DFT results

Formula, Symmetry, Case, measured, Functional, Result
molybdenite (molybdenum disulphide), "P63/mmc, hexagonal", -, "bulk modulus = 53.4 GPa (powder, energy-dispersive synchrotron XRD in a diamond anvil cell)", r²SCAN+rVV10, K0 58 GPa
Ni3Te2, P21/m, -, -, PBEsol+DMFT at 600 K with a fixed double counting, magnetic-ion contribution to the states at the poorer edge of the DMFT gap (0 if there is no gap or a wide band sets it) 0.0 %
Cs2Cd3Pb, Pmma, -, -, r²SCAN, calculated energy band gap 0.00 eV
LiBO2, P21/c, -, -, r²SCAN, shear modulus μ 36.6 GPa; elastic modulus 92 GPa
AsFeMn3Si, "Pmm2, orthorhombic", -, -, r²SCAN, E_f -0.30 eV atom⁻¹
BiF6K2Tl, "P21, monoclinic", -, -, HSE06, calculated energy band gap 5.23 eV
Ni3Pd5, "P4/mmm, tetragonal", -, -, r²SCAN, magnetic moment per atom 0.54 Bohr magnetons per atom
Cs2NaAu6Bi, Fm-3m, -, -, r²SCAN, E_f 0.09 eV atom⁻¹
AsLaRh, "P63/mmc, hexagonal", -, -, GGA-PBE, calculated density 7.89 g/cm³; energy relative to competing phases 23 meV atom⁻¹; cohesive energy Ec 5.43 eV atom⁻¹; DOS at the Fermi level 1.09 per eV per atom
Sr2GaOsO6, P4/mmm, -, -, r²SCAN, E_f -2.28 eV atom⁻¹
Ba4Bi3O12Pb, "R-3, rhombohedral", -, -, r²SCAN, E_f -1.97 eV atom⁻¹
B3Ir5Sc2, "P4/mbm, tetragonal", -, -, GGA-PBE, mean atomic volume 13.3 Å3/atom
RbAuBr3, I4/mmm, -, -, HSE06, calculated energy band gap 0.59 eV
O3RaTi, "Cmc21, orthorhombic", -, -, r²SCAN, E_f -3.25 eV atom⁻¹
FLuO2Pb, "Pnma, orthorhombic", -, -, r²SCAN, E_f -2.96 eV atom⁻¹
CsLiNb2O6, P-3, -, -, r²SCAN+rVV10, magnetic moment per atom 0.00 Bohr magnetons per atom
FeSSe, "P213, cubic", -, -, r²SCAN, shear modulus μ 123 GPa; elastic modulus 285 GPa
Co2Ga2Th, "I4/mmm, tetragonal", -, -, r²SCAN, calculated energy band gap 0.00 eV
CaCs2H6Sr, "Fm-3m, cubic", -, -, HSE06, calculated minimum direct band gap 4.08 eV
EuBi3O4Cl3, I4mm, -, -, r²SCAN+rVV10, calculated density 7.71 g/cm³; energy relative to competing phases 6 meV atom⁻¹; cohesive energy Ec 4.18 eV atom⁻¹; DOS at the Fermi level 0.39 per eV per atom
Br3CdCs2I, "P21/m, monoclinic", -, -, r²SCAN+rVV10, E_f -1.57 eV atom⁻¹
Gd3Nb2N6, I4/mmm, -, -, r²SCAN, mean atomic volume 14.0 Å3/atom
MgO4SrTi, "P4mm, tetragonal", -, -, r²SCAN, mean atomic volume 12.2 Å3/atom
HfU2, "P63/mmc, hexagonal", without spin polarization, -, r²SCAN, K0 116 GPa